Benchmark for Sr2CdAs2 (Cmc21)

Volume
- calculated, r2SCAN+D3(BJ)-ATM: 28.52 Å³/atom
- calculated, r²SCAN: 29 Å³/atom
- calculated, SG4: 28.03 Å³/atom
- calculated, PET-MAD-S 1.6 (machine-learned potential): 28.9 Å³/atom
- calculated, HISS: 28.88 Å³/atom
- calculated, SevenNet-l3i5 (machine-learned potential): 29.58 Å³/atom
- calculated, HSE06+D3: 27.2 Å³/atom
- calculated, GGA-PBEsol: 27.96 Å³/atom
- calculated, GGA-PBE: 29.45 Å³/atom
- calculated, HSE: 29.07 Å³/atom
- calculated, optB86b-vdW: 28.41 Å³/atom
- calculated, r2SCAN+rVV10: 28.52 Å³/atom
- calculated, r2SCANh: 28.93 Å³/atom
- lab: 28.52 Å³/atom (150 K, diffraction)